Calculated properties

| compound | symmetry | case | theory | volume per atom [Å3/atom] | observed |
|---|---|---|---|---|---|
| ScInN2 | Cm | uniaxial strain ε = -3.6% along [100] | PET-OMAD-S (machine-learned potential) | 11.7 | - |
| VNbN2 | P4/mmm | - | revTPSS | 10.1 | - |
| KNbSe2 | P63/mmc | -1% biaxial strain in the (0001) plane | PBEsol | 21.8 | unstrained KNbSe2 (P63/mmc): volume 22.34 Å³/atom (diffraction) |
| CrW3C2N2 | Fmm2 | -2.4% biaxial strain in the (001) plane | PBE | 9.5 | - |